First-principles data

HISS run on ZnP2 (zinc diphosphide) in No. 33, (100)-oriented surface, 13.8 Å film finished: ionization potential = 5.6 eV
HISS run on TaOI2, sheet finished: ionization potential = 6.0 eV
HISS run on Ca6SeTe5 in No. 12, (010)-oriented surface, 6.6 Å film finished: ionization potential = 4.7 eV
r2SCAN+SOC run on Ca3W2N6 in No. 139, (101)-oriented surface, 7.6 Å film finished: ionization potential = 4.4 eV
LDA run on Sn2Se3Te in Pmn21, sheet, 2 layers (remark: doubtful) finished: ionization potential = 5.4 eV
r2SCAN+D4 run on GaAl2Sb3 in No. 9, (010)-oriented surface, 6.5 Å film finished: ionization potential = 5.1 eV
r2SCAN run on Sb2Se3 (antimony(III) selenide) in No. 11, (010)-oriented surface, 4.0 Å film finished: ionization potential = 5.5 eV [lab value: Sb2Se3 (orthorhombic, Pbnm setting, Pnma): ionisation energy = 5.13 eV ((100) face, XPS valence band edge and secondary electron cut-off)]
HSE06 run on GeO2 (germanium oxide) in No. 12, (001)-oriented surface, 10.5 Å film finished: ionization potential = 9.6 eV
HISS run on Hf2SnS6, neutral Hf vacancy in a sheet, 36-atom cell finished: ionization potential = 7.5 eV
optB86b-vdW run on Sb2Te5 in No. 12, atomically thin sheet, 3 layers finished: ionization potential = 5.1 eV
PBEsol run on BaBF5 in Pmn21, (100) surface, 12.4 Å film finished: ionization potential = 8.2 eV
HSE06 run on Pb4SnSSe4 in No. 87, (100)-oriented surface, 19.1 Å film finished: ionization potential = 4.7 eV
LDA run on InGaAlP3 in No. 9, (010)-oriented surface, 17.8 Å film finished: ionization potential = 5.5 eV
HSE06 run on K3VO4 in I-42m, (100) surface, 13.9 Å film finished: ionization potential = 5.7 eV
r2SCAN run on BaCaAsF, (101) film, about 8 Å thick (on the ordered crystal's own axes), with Cd for the outermost Ca finished: ionization potential = 4.1 eV
HSE06 run on Tl4InI5 in No. 71, (010)-oriented surface, 13.7 Å film finished: ionization potential = 5.5 eV
PBEsol+D3(BJ) run on CaHI in P4/nmm, sheet, 2 layers finished: ionization potential = 6.5 eV
rVV10 run on UO2F2 (uranyl difluoride) in No. 166, atomically thin sheet, 1 layer finished: ionization potential = 9.1 eV
HSE06 run on B2PSb in R3m, (11-20) surface, 10.4 Å film finished: ionization potential = 5.1 eV
rMGGAC run on Li2S (lithium sulphide) in No. 62, (010)-oriented surface, 9.4 Å film finished: ionization potential = 5.4 eV
PBEsol run on ordered Cd0.8Hg0.2S0.2Te0.8 in No. 160, (11-20)-oriented surface, 6.8 Å film finished: ionization potential = 5.3 eV
sX-LDA run on TaAsO5, (100)-cut slab, about 10 Å thick (on the ordered crystal's own axes), with Se for the outermost O finished: ionization potential = 6.1 eV
MS0 run on Cs2SeCl6 in Fm-3m, (110) surface, 7.3 Å film finished: ionization potential = 6.8 eV
SG4 run on CaBi2S4, sheet finished: ionization potential = 6.4 eV